Simulation summary

the AgSbSn2(11-20) surface [R-3m] (film 6.3 angstroms in thickness) was studied in hybrid DFT (HSE06), where its calculated band-gap energy equals 0.0 eV. Within sX-LDA, InSbTe2 [R3m] is found to have a calculated band-gap energy of 0.0 eV. Within r2SCAN+D4, Au2GaSrZn [I-4m2] is found to have a calculated band-gap energy of 0.0 eV. the Ag5Al(010) surface [Cmmm] (film 12.1 angstroms in thickness) was studied in DFT (r2SCAN), where its calculated band-gap energy equals 0.0 eV. Within DFT-PBEsol, Be8Hf3Zr [Fmmm] is found to have a calculated band-gap energy of 0.0 eV. the Ag2S(001) surface [P212121] (film 3.5 angstroms in thickness) was studied in hybrid DFT (HSE06), where its calculated band-gap energy equals 1.2 eV. In the lab, bulk Ag2S (α, monoclinic) shows a band gap of 1.0 eV (298 K, approximate value). Within DFT-PBEsol, delafossite CoO2Pd is found to have a calculated band-gap energy of 0.0 eV. Measurements on it find a band gap of 0 eV (delafossite, metallic, no gap). Within HISS, a sheet of In2Te5 [C2/m] (1 layer) is found to have a calculated band-gap energy of 1.9 eV. the Au2TiZn2(001) surface [Cmcm] (film 6.5 angstroms in thickness) was studied in rev-vdW-DF2, where its calculated band-gap energy equals 0.0 eV. the Pd4RhZn5(101) surface [P4/mmm] (film 11.9 angstroms in thickness) was studied in HISS, where its calculated band-gap energy equals 0.0 eV. Within hybrid DFT (HSE06), HfN5Ti2Zr2 [I4mm] is found to have a calculated band-gap energy of 0.0 eV. Within hybrid DFT (HSE06), GeRh2Ti [I4/mmm] is found to have a calculated band-gap energy of 0.0 eV. The (100) surface of Cu2AlBS4 [I-4] (7.6 Å film) was studied in hybrid DFT (HSE06), where its calculated band-gap energy equals 2.1 eV. the GeNi(001) surface [P4/nmm] (film 4.8 angstroms in thickness) was studied in DFT-PBEsol, where its calculated band-gap energy equals 0.0 eV. Within vdW-DF-cx, the AuBaBiSe3(100) surface [P21/m] (film 8.4 angstroms in thickness) is found to have a calculated band-gap energy of 0.0 eV. the CHfNZr(100) surface [I-4m2] (film 11.5 angstroms in thickness) was studied in hybrid DFT (HSE06), where its calculated band-gap energy equals 0.0 eV.